Simulation summary

We ran r2SCAN+rVV10 on Ag3TaSe4 in P-43m and found that its bulk modulus B_0 is 24 GPa.
When the δ-Sb2Te (01-12) surface is calculated with r2SCAN+rVV10, the surface energy σ is 0.5 J/m2.
We ran hybrid DFT (HSE06) on CuCdAlTe3 in Cm and found that its calculated minimum vertical gap between the valence and conduction bands is 1.46 eV and its calculated fundamental gap including spin–orbit effects is 1.31 eV.
We ran DFT (r2SCAN) on β-Si3N4 and found that its electronic contribution to the dielectric constant from r2SCAN is 4.00. Measurements on it find an electronic permittivity of 4.
We ran hybrid DFT (HSE06) on Cu2AlBS4 in I-4 and found that its mean atomic volume is 16 Å³/atom.
When K5Na3Nb5W3O24 in P1 is calculated with DFT (r2SCAN), the mean atomic volume is 12 Å³/atom.
When LaCrSbO6 in Cc is calculated with harmonic phonons (r2SCAN+U, with PBEsol+U's Born charges), the r2SCAN+U frequency of the lowest zone-center optical mode (imaginary reported as negative) is 79 cm⁻¹, the highest Γ-point phonon frequency without LO-TO splitting (r2SCAN+U) is 727 cm⁻¹, the lowest phonon frequency at cell-doubling wave vectors (r2SCAN+U, negative if imaginary) is 22 cm⁻¹, the lowest phonon frequency ω_min in r2SCAN+U (negative if imaginary, otherwise set to 0) is 0 cm⁻¹, the phonon ω_max (r2SCAN+U) is 731 cm⁻¹ and the average phonon frequency (r2SCAN+U) is 371 cm⁻¹.
When MgBe2Te3 in Cmc21 (temperature: 300) is calculated with r2SCAN+rVV10, the κ_L along c at room temperature (r2SCAN-BTE) is 18.48 W/m-K.
When Fe2Zn in P-3m1 is calculated with r2SCAN+rVV10, the calculated density is 8.22 g/cc, the formation energy with respect to competing phases is 41 meV/atom, the cohesive energy is 3.82 eV atom⁻¹ and the density of states at the Fermi level is 0.51 per eV per atom.
When alpha-LiFeO2-type LiInO2 is calculated with r2SCAN with independent particles and HSE06's gap, the Abbe value is 33.7, the difference in optical absorption threshold between polarizations is 0.06 eV, the independent-particle electronic dielectric constant is 3.65, the maximum theoretical power conversion efficiency (PCE) of a solar absorber layer 500 nm thick is 0.0 % and the abs. coeff. (589 nm) is 0.00 per μm.
When CaSn2O3 in Pnma is calculated with hybrid DFT (HSE06), the ΔH_f is -1.8 eV atom⁻¹.
We ran r2SCANh on Cd2SnSiP4 in I-4 and found that its calculated minimum vertical gap between the valence and conduction bands is 2.11 eV, its calculated fundamental gap including spin–orbit effects is 2.10 eV, its calculated density is 4.44 g/cc and its formation energy with respect to competing phases is 4 meV/atom.